{"compound": "HgIn4Ge4Si5As6", "space_group": "Pmn2_1, #31", "method": "r2SCAN", "volume per atom [Å³ per atom]": 24.8}
{"compound": "rubidium sodium thulium fluoride Rb2NaTmF6", "space_group": "I4/m, #87", "method": "r2SCAN", "volume per atom [Å³ per atom]": 16.8}
{"compound": "YSeF", "space_group": "Cmcm", "method": "HSE06", "volume per atom [Å³ per atom]": 22.1, "experimental value": "YSeF (Pnma): volume 21.28 Å³/atom (diffraction)"}
{"compound": "Ti2TaNbAu2N2", "space_group": "P21/m", "method": "r2SCAN", "volume per atom [Å³ per atom]": 14.0}
{"compound": "ZnSO4", "space_group": "F-43m, #216", "method": "r2SCAN", "volume per atom [Å³ per atom]": 19.7, "experimental value": "ZnSO4 (Pnma): volume 11.55 Å³/atom (diffraction)"}
{"compound": "Mg8Hg23BPS31", "space_group": "Cm", "method": "HSEsol", "volume per atom [Å³ per atom]": 23.8}
{"compound": "SrSc5Ru4", "space_group": "P4/nmm", "method": "r2SCAN", "volume per atom [Å³ per atom]": 22.5}
{"compound": "Na2B4N5H", "space_group": "Pnma, #62", "method": "PBEsol", "volume per atom [Å³ per atom]": 11.1}
{"compound": "lanthanum palladium arsenide LaPd4As2", "space_group": "P4_2/mnm, #136", "method": "r2SCAN", "volume per atom [Å³ per atom]": 17.9}
{"compound": "Li8Te3S", "space_group": "I4/mmm", "method": "r2SCAN", "volume per atom [Å³ per atom]": 21.1}
{"compound": "intermetallic CaPd6Ag", "space_group": "P4/mmm, #123", "method": "r2SCAN", "volume per atom [Å³ per atom]": 16.2}
{"compound": "bismuth ruthenium oxide Bi4Ru3O12", "space_group": "I-43d, #220", "method": "r2SCAN", "volume per atom [Å³ per atom]": 15.9}
{"compound": "intermetallic PdPtCdPb", "space_group": "Cmcm, #63", "method": "r2SCAN", "volume per atom [Å³ per atom]": 19.2}
{"compound": "Ir12Ga12Ge16H", "space_group": "R-3m", "system": "no spin", "method": "r2SCAN", "volume per atom [Å³ per atom]": 16.3}
{"compound": "thorium platinum silicide ThPtSi", "space_group": "I4_1md, #109", "method": "r2SCAN", "volume per atom [Å³ per atom]": 21.4}
{"compound": "Ca18Mg5PtO24", "space_group": "P-1", "method": "PBE0", "volume per atom [Å³ per atom]": 12.8}
{"compound": "radium osmium oxide Ra2OsO6", "space_group": "P-3m1, #164", "method": "r2SCAN", "volume per atom [Å³ per atom]": 15.3}
{"compound": "cesium scandium carbide CsSc26C20", "space_group": "Fm-3m, #225", "method": "r2SCAN", "volume per atom [Å³ per atom]": 15.1}
{"compound": "CsLuSc2Zr2N6", "space_group": "P6_3/mmc, #194", "method": "r2SCAN", "volume per atom [Å³ per atom]": 13.8}
{"compound": "ZnGeN2", "space_group": "Pmc2_1, #26", "method": "r2SCAN", "volume per atom [Å³ per atom]": 11.3, "experimental value": "ZnGeN2 (Pna21): volume 11.40 Å³/atom (diffraction)"}
{"compound": "sodium scandium sulfide NaSc2S3", "space_group": "P6_3/mmc, #194", "method": "r2SCAN", "volume per atom [Å³ per atom]": 19.4}
{"compound": "lead titanium oxide PbTiO4", "space_group": "I4_1md, #109", "method": "HSE06", "volume per atom [Å³ per atom]": 12.0}
{"compound": "potassium rhodium antimonide KRh2Sb2", "space_group": "I4/mmm, #139", "method": "r2SCAN+rVV10", "volume per atom [Å³ per atom]": 24.6}
{"compound": "orthorhombic SrCuO2", "method": "r2SCAN+U+rVV10", "volume per atom [Å³ per atom]": 14.1}
{"compound": "MgFeIr2", "space_group": "P4/mmm", "method": "r2SCAN", "volume per atom [Å³ per atom]": 14.1}
{"compound": "cesium indium aluminum telluride Cs3In2AlTe6", "space_group": "I4/mcm, #140", "method": "r2SCAN+rVV10", "volume per atom [Å³ per atom]": 38.2}
{"compound": "Mg10(CN2)9BrCl", "space_group": "P3m1, #156", "method": "r2SCAN+rVV10", "volume per atom [Å³ per atom]": 11.7}
{"compound": "Ta6Ni8Be15", "space_group": "Fm-3m", "method": "r2SCAN", "volume per atom [Å³ per atom]": 10.3}
{"compound": "VBO4", "space_group": "P3_121, #152", "method": "r2SCAN", "volume per atom [Å³ per atom]": 11.9}
{"compound": "cobalt nickel silicide CoNiSi2", "space_group": "Pmn2_1, #31", "method": "r2SCAN", "volume per atom [Å³ per atom]": 11.7}
{"compound": "CeIn5(BO3)6", "space_group": "P-3, #147", "method": "r2SCAN", "volume per atom [Å³ per atom]": 11.0}
{"compound": "lithium molybdenum oxide Li47MoO24", "space_group": "Pm, #6", "method": "r2SCAN", "volume per atom [Å³ per atom]": 8.0}